First-principles data

When BaAuBi (space group P63/mmc) is calculated with MACE-MPA-0 (machine-learned potential), the cell volume per atom is 33.4 Å3/atom. Experiment gives BaAuBi (P63/mmc) a volume of 31.84 Å³/atom (diffraction).
When the zirconium tantalum niobium nitride ZrTaNb2N4 (space group P3m1, #156) is calculated with GGA-PBEsol, the ΔEf is -1.44 eV atom⁻¹.
When SrCu2Ga (space group R-3m) (+0.5% uniaxial strain along [0001]) is calculated with GGA-PBE, the density of states within about 0.2 eV of the Fermi energy is 0.479 states/eV per atom and the mean Fermi velocity ⟨vF⟩ is 6.315 10⁵ m/s.
When a 2D sheet of TiSSe (using the SnSSe cell parameters) is calculated with GGA-PBEsol, the calculated VBM–CBM gap is 0.31 eV.
We ran PET-OMat-S (machine-learned potential) on the zirconium titanium nitride Zr3TiN4 (space group R-3m, #166) (+1.8% shear deformation between [1-100] and [0001]) and found that its strain energy is 1.867 meV/atom and its shear stress component is 2.861 GPa.
We ran r²SCAN on the titanium vanadium silicide TiVSi2 (space group Pmm2, #25) and found that its longest center-to-vertex distance in the V coordination polyhedron is 2.867 Å.
When the Ag-Ti-Al compound AgTiAl2 (space group P-6m2, #187) (using the AgCuAl2 cell parameters) is calculated with GGA-PBE, the mean NN distance is 2.689 Å and the average nearest-neighbor distance at the 12-coordinate Ti site is 2.806 Å.
When a sheet of SnZnS2 is calculated with PBE0@PBE (remark: doubtful), the IP is 7.20 eV.
We ran r²SCAN on the lanthanum titanium oxide La2Ti2O7 (space group Cmc2_1, #36) (+1.2% shear deformation between [010] and [100]) and found that its calculated VBM–CBM gap is 3.27 eV. Measurements on unstrained La2Ti2O7 (monoclinic perovskite, P21) find a band gap of 3.8 eV.
We ran AM05 on Cr3Pt (space group P63/mmc) (remark: doubtful: it includes the strain energy of another functional's geometry) and found that its ΔEf is 0.00 eV atom⁻¹.
When AgSbS2 (space group R-3, #148) is calculated with GGA-PBE (remark: doubtful: it includes the strain energy of another functional's geometry), the ΔEf is -0.12 eV atom⁻¹. As measured, AgSbS2 (phase not stated) has a formation enthalpy of -103 kJ/mol (298 K, EMF).
We ran r²SCAN on KNi2F5 (space group Imma) and found that its net spin moment is 0.50 Bohr magnetons per atom.
When the palladium gallium arsenide Pd5GaAs (space group P4/mmm, #123) (-1% [110] uniaxial strain) is calculated with GGA-PBEsol, the calculated VBM–CBM gap is 0.00 eV.
We ran SevenNet-0+D3(BJ) (machine-learned potential) on Sn2S3Se (space group Pmc2_1, #26) and found that its cell volume per atom is 23.2 Å3/atom.
When alpha-V2O5 is calculated with LAK, the CBM effective mass is 2.72 m_0.
We ran SevenNet-l3i5 (machine-learned potential) on Mo5B2Si (space group I4/mcm, #140) and found that its ΔEf is -0.44 eV atom⁻¹.